Sc<sub>3</sub>In<sub>2</sub>N<sub>5</sub> (Immm, no. 71) by HSEsol => computed band gap 2.00 eV
C<sub>40</sub>H<sub>24</sub>S<sub>2</sub> (P-1, no. 2) by rVV10 => volume 10.1 Å³ per atom; vs observed: volume = 10.57 Å³/atom (200 K, diffraction)
Sb8SeS5Te6 (Pm) by DFT (LDA) (remark: doubtful: it includes the strain energy of another functional's geometry) => formation energy -0.22 eV per atom
B2 RhAl, -1% biaxial strain in the (110) plane by DFT-r2SCAN => density of states within about 0.2 eV of the Fermi level 0.258 states/eV per atom, mean Fermi velocity 5.886 10⁵ m/s, energy relative to the unstrained cell 3.641 meV/atom, mean in-plane stress, positive in tension -4.367 GPa
Zr<sub>2</sub>NbMoS<sub>8</sub> (Imm2, no. 44) by r²SCAN+D3(BJ) => lattice constant a 3.411 Å, lattice constant b 24.48 Å, lattice constant c 5.910 Å, density 4.226 g/cm³, mean distance to the nearest neighbour 2.471 Å
SrRh2SiGe (I4mm) by HISS => computed band gap 0.00 eV
MnCo3Al2 (P-3m1), +3% uniaxial strain along [0001] by AM05 => density of states within about 0.4 eV of the Fermi level 0.676 states/eV per atom, spin polarisation near the Fermi level 51.08 %, largest spin moment on one atom 2.592 μB
Ge3Si5 (Pmm2) by DFT-HSE06 => computed band gap 0.93 eV
Ag<sub>2</sub>Al<sub>2</sub>S<sub>2</sub>TeSe (P1, no. 1), P1 order with 50% unlike pairs by DFT-HSE06 => energy relative to the P1 order with 67% unlike pairs 184.6 meV/atom
LaPd4Ag (F-43m) by DFT (LDA) => formation energy -0.52 eV per atom
Mg<sub>6</sub>TiO<sub>8</sub> (Fm-3m, no. 225) by DFT-PBEsol => volume 10.0 Å³ per atom
Hf8Ni4As3P (Cm) by DFT-HSE06 (remark: doubtful: it includes the strain energy of another functional's geometry) => formation energy -0.92 eV per atom
La<sub>2</sub>PdAs<sub>2</sub> (P6<sub>3</sub>/mmc, no. 194), +3% biaxial strain in the (0001) plane by DFT-r2SCAN => strain normal to the (0001) plane -2.514 %
Lu<sub>2</sub>TiNbO<sub>7</sub> (Cmcm, no. 63) by DFT-r2SCAN => magnetic moment 0.09 μB per atom
In2SnS (I-42d), +4.5% biaxial strain in the (001) plane, other dimensions held by GAM => energy relative to the unstrained cell 23.82 meV/atom, mean in-plane stress, positive in tension 2.243 GPa
Ge<sub>5</sub>Si<sub>4</sub>C (Imm2, no. 44), +1% biaxial strain in the (001) plane by SCAN => density of states within about 0.2 eV of the Fermi level 0.063 states/eV per atom